We ran MACE-MPA-0 (machine-learned potential) on BaSrHf2O6 (Cmmm) and found that its Hill shear modulus is 93.99 GPa, its VRH Young's modulus is 234.2 GPa, its Poisson's ratio ν_H in the Hill approximation is 0.246, its longitudinal acoustic velocity (polycrystalline average) is 5.992 km/s, its polycrystalline transverse sound velocity is 3.478 km/s and its elastic-constant Debye temperature T_D is 471.4 K.
We ran PBEsol on Pb7S4Se3 (No. 166) (ordered, space group R-3m, 43% unlike pairs) and found that its heat of formation is -0.55 eV per atom.
We ran PBEsol on Co2Ni2Al3 (R-3m) (+2.4% biaxial strain in the (0001) plane, other dimensions held) and found that its longest Co–X distance (X = first-shell neighbor) is 2.712 angstrom.
We ran HSE06@PBE on Ga2AlN3 (gallium aluminum nitride) (No. 8) and found that its calculated band gap is 3.75 eV. In experiments on Ga2AlN3 (alloy, P63mc), the band gap is 4.09 eV (film, photoluminescence peak).
We ran PET-OMAD-S (machine-learned potential) on PtNi3Si4 (platinum nickel silicide) (No. 146) (at 3 gigapascals) and found that its cell volume per atom is 11.8 Å3/atom.
We ran PBE on WTa3Si4 (Pmm2) and found that its cell volume per atom is 15.8 Å3/atom.
When an ultrathin sheet of Sn2SiGeSe8 (isotropic in-plane strain of +1.2%) is calculated with LDA, the strain energy E_s is 3.419 meV atom⁻¹ and the mean in-plane stress (σ_xx + σ_yy)/2 (negative in compression) is 1.159 N/m.
When PtReS3Se (No. 156) is calculated with PBE+D3(BJ), the density of states within about 0.2 eV of the Fermi energy is 0.882 states/eV per atom, the degree of spin polarisation around E_F is 3.89 % and the largest atomic spin magnetic moment is 0.158 μB.
We ran PBE on Ga4PAs3 (No. 38) and found that its calculated band gap is 0.41 eV. In experiments on Ga4PAs3 (alloy, F-43m), the band gap is 1.72 eV (film, photoluminescence).
We ran PBE on Al2PAs (P213) and found that its direction-averaged hole mass m_h (harmonic mean) is 0.209 mₑ, its Hill shear modulus is 46.11 GPa, its VRH Young's modulus is 113.9 GPa, its elastic constant C11 is 130.8 GPa and its elastic constant C12 is 42.11 GPa.
We ran PBEsol on Ge7C (Pmn21) (remark: without LO-TO splitting) and found that its highest phonon wavenumber at q = 0 (without LO–TO splitting) is 551 cm-1.
We ran PBE+D3(BJ) on 1T-TaSe2 and found that its cell volume per atom is 21.0 Å3/atom. In experiments on TaSe2 (P63/mmc), the volume is 21.67 Å³/atom (diffraction).